Calculated properties

Compound  Symmetry  observed  Functional  Result
Th$_2$Be$_2$AlSi  No. 187  -  r2SCAN  ρ 7.41 g/cm3; atomization energy per atom 5.07 eV/atom; DOS at E$_F$ 0.609 per eV per atom
ThNI  No. 129  -  r²SCAN+D4  magnetic moment per atom 0.0 μ_B/atom
CaBe2Ge2  I4/mmm  CaBe2Ge2 (P4/nmm): volume 16.03 Å³/atom (diffraction)  r²SCAN+rVV10  V/N 16 Å³ per atom
CaPdSn2  Cmcm  -  r2SCAN  V/N 23 Å³ per atom
Ni$_2$In$_3$  No. 164  -  r2SCAN  total solar absorptance of a smooth, flat surface 45 %; plasmonic figure of merit −ε′/ε″ at 532 nm 0.00; reflectivity at 532 nm 49 %; visible light transmittance of a film 10 nm thick 25 %; absolute reflectance anisotropy between polarizations at 532 nm 2 points; ratio of the second-largest to the largest principal plasma energy 1
CaSiF6  Fm-3m  -  r2SCAN  V/N 15 Å³ per atom
RbGeBr$_3$  No. 160  -  r²SCAN+rVV10, averaged at 300 K  avg. m$_h$* 0.11 m_e
Li3NbO4  Pmmn  -  HSE06  optical dielectric constant 3.27; minimum optical phonon frequency at q = 0 42 cm^-1; highest zone-centre vibrational frequency including the LO shift 885 cm^-1; average frequency ω$_{avg}$ of the polar lattice vibrations 43 cm^-1
Lu2ZrSe4  Cmmm  -  r²SCAN+rVV10  formation energy -1.9 eV/atom
Na$_2$Ta$_2$O$_5$F$_2$  No. 46  -  HSE06  computed band-gap energy 4.8 eV
NbO$_2$F  No. 28  -  r2SCAN  optical dielectric constant 4.26; wavenumber of the softest optical phonon -26 cm^-1; highest zone-centre vibrational frequency including the LO shift 1018 cm^-1; largest principal refractive index 2.27; largest principal value of Z*(Nb) 9.37 e
IrSbS  No. 29  -  r²SCAN, quasi-harmonic to first order  r2SCAN-calculated average linear thermal expansivity at T = 300 K 6.4 10⁻⁶/K; r2SCAN average linear TEC in the range 300–1000 K 7.0 10⁻⁶/K; mode-averaged Grüneisen parameter at 300 K calculated with the r²SCAN functional 1.45; constant-volume thermal pressure coefficient at 300 K from the r2SCAN functional 2.92 MPa/K
fluorite-type LaH$_2$  No. 225  LaH2 (Fm-3m): plasma energy 3.88 eV (film, ellipsometry)  r2SCAN  plasma energy ħω_p (r2SCAN) 3.97 eV; r2SCAN resistivity of a square wire of width 8 nm at 300 K 37.2 micro-ohm cm; ρ$_{ph}$(77 K) from Ziman's resistivity formula 3.68 micro-ohm cm; r2SCAN relative temperature coefficient of the electron-phonon resistivity, d(ln ρ)/dT, at 300 K 0.39 % per K; Drude relaxation time at 300 K (r2SCAN) 14.7 fs; maximum-to-minimum directional resistivity ratio from the r²SCAN functional 1
CaZnI  P-3m1  -  r²SCAN+rVV10  V/N 31 Å³ per atom
tetragonal scheelite BiVO$_4$  -  -  HSE06  computed band-gap energy 3.3 eV
Ti$_4$CNH$_2$  No. 166  -  r2SCAN  V/N 10 Å³ per atom
Lu$_3$As$_2$Te  No. 164  -  r2SCAN  ρ$_{ph}$(300 K) along the best-conducting direction (r2SCAN) 14.50 micro-ohm cm; maximum-to-minimum directional resistivity ratio from the r²SCAN functional 2.85; electrical resistivity due to phonon scattering at 77 K, calculated with Ziman's formula and the r2SCAN functional 3.33 micro-ohm cm; r2SCAN relative temperature coefficient of the electron-phonon resistivity, d(ln ρ)/dT, at 300 K 0.353 % per K; Drude relaxation time at 300 K (r2SCAN) 20.1 fs; plasma energy ħω_p (r2SCAN) 3.63 eV
La$_5$ThIn$_2$  No. 123  -  r2SCAN  V/N 32 Å³ per atom
CaAlSiH  No. 156  -  HSE06  computed direct band gap 1.68 eV
CaFeAsH  P4/nmm  -  r2SCAN  V/N 16 Å³ per atom
ZrNI  I-4m2  -  HSE06  computed direct band gap 2.31 eV
LaRhH$_3$  No. 221  -  r2SCAN  intrinsic resistivity at 300 K 18 micro-ohm cm
YMgHgCd  No. 216  -  r2SCAN  formation energy -0.4 eV/atom
Na$_3$Cu$_4$S$_4$  No. 10  -  r²SCAN+rVV10  smallest principal plasma frequency ħω_p 0.33 eV; total solar absorptance of a smooth, flat surface 74 %; plasmonic figure of merit −ε′/ε″ at 633 nm 0.00; reflectivity at 633 nm 16 %